compound & symmetry & theory & remark & volume [Å³/atom] & expt. \\
\hline
LaMoN3 & Pmc21 & PET-OMat-S+D3(BJ) (machine-learned potential) & doubtful: it relaxed to a cell whose proportions differ from the given one's by over 8% & 12.9 & - \\
2H-tungsten disulfide & - & GFN1-xTB (tight binding) & doubtful: it relaxed to a cell whose proportions differ from the given one's by over 8% & 17.1 & volume 17.68 Å³/atom (diffraction) \\